First-principles data

When YSc2N3 (P-3m1) is calculated with PET-OMAD-S (machine-learned potential), the bulk modulus B0 is 187 GPa. Measurements on ScN (Fm-3m) find a bulk modulus of 221 GPa (powder, synchrotron XRD in a diamond anvil cell to 53.9 GPa). We ran MACE-MPA-0 (machine-learned potential) on ScN (P63/mmc) (started as P-3m1) and found that its bulk modulus B0 is 181 GPa. Measurements on Ag (Fm-3m) find a bulk modulus of 103.6 GPa. When fcc silver is calculated with AM05, the bulk modulus B0 is 115 GPa. When As3 Ga4 Sb1 (Pmm2) is calculated with PET-OMat-S (machine-learned potential), the bulk modulus B0 is 54 GPa. In the lab, ZrGeO4 (I41/a) shows a bulk modulus of 238 GPa (high-pressure angle-dispersive powder X-ray diffraction). When ZrGeO4 (Cmmm) is calculated with DFT (PBE), the bulk modulus B0 is 194 GPa. When CuAu-ordered Ga2PAs is calculated with DFT (PBEsol), the bulk modulus B0 is 79 GPa. When Al4 Co2 Ir1 Ni1 (P4/mmm) is calculated with PET-OMat-S (machine-learned potential), the bulk modulus B0 is 180 GPa. When Sn3N4 (γ, spinel, Fd-3m) is measured, the bulk modulus is 149 GPa (equation of state). We ran PBEsol+D3 on Sn3N4 (tin nitride) (I-43d) and found that its bulk modulus B0 is 78 GPa. We ran PET-OMat-S (machine-learned potential) on Cd1 Pb1 Se1 Te1 (R3m) and found that its bulk modulus B0 is 46 GPa. When Bi2 O8 Ti1 W1 (C2) is calculated with PET-MAD-S 1.6 (machine-learned potential), the bulk modulus B0 is 112 GPa. We ran PET-OMAD-S (machine-learned potential) on Ru2MoGe2Si4 (Cm) and found that its bulk modulus B0 is 161 GPa. When cryolite-type Na3LuF6 (P21/c) is calculated with PET-MAD-S 1.6 (machine-learned potential), the bulk modulus B0 is 45 GPa. When Al1 Ga1 La2 O6 (P4/mmm) is calculated with MACE-MPA-0 (machine-learned potential), the bulk modulus B0 is 196 GPa. When Pt2Bi3 (P63/mmc) is calculated with r2SCAN meta-GGA, the bulk modulus B0 is 103 GPa. When Ba1 O6 Ru2 Sr1 (Fm-3m) is calculated with MACE-MPA-0 (machine-learned potential), the bulk modulus B0 is 165 GPa. When B2 ruthenium monosilicide is calculated with SevenNet-l3i5 (machine-learned potential), the bulk modulus B0 is 278 GPa.